First-principles data

BaAgBiSe3 (P2_1/m, No. 11) was studied in HSE, where its computed least direct gap equals 1.55 eV, its density equals 6.55 g/cm³ and its energy above competing phases equals 5 meV/atom.

Within DD-r²SCANH with spin-orbit coupling, SrSc2O4 (Cmcm, No. 63) is found to have an excess of the least direct gap over the band gap by DD-r2SCANH of 0.11 eV.

Within r²SCAN with independent particles and HSE06's gap, where absorption reaches 1 per μm, Al2GeO4 (Ama2, No. 40) (gap: HSE06, wavelength: 589, thickness: 500) (remark: by direct transitions alone, 0.11 eV above the indirect gap) is found to have a photon energy at which absorption reaches 1 per μm of 5.43 eV.

BaNb2O6 (Pbam, No. 55) was studied in DD-RSH-CAM with spin-orbit coupling, where its computed band gap equals 5.1 eV. Experiment gives BaNb2O6 (C2221) a band gap of 3.84 eV (powder, diffuse reflectance).

Within Boltzmann equation in r²SCAN, Y3AlO6 (Cmc2_1, No. 36) is found to have a share of the lattice thermal conductivity that is tunnelling between modes at 300 K by the Boltzmann equation in r2SCAN of 8.48 % and a mean width of the phonons, as a share of their frequency, at 300 K by the Boltzmann equation in r2SCAN of 1.81 %.

Ba2Sr3Nb10O30 (P1, No. 1) was studied in HSE, where its computed least direct gap equals 4.17 eV. In experiments on Ba0.4Sr0.6Nb2O6 (tetragonal tungsten bronze, P4bm), the band gap is 3.35 eV (ceramic, UV-visible absorption).

Within r²SCAN, the (10-11) face of TaGeH (P-6m2, No. 187) is found to have a surface energy of 1.9 J/m2.

Within r²SCAN, the (110) surface of CsAg3Te3 (Pm-3n) is found to have a work function of 4.3 eV.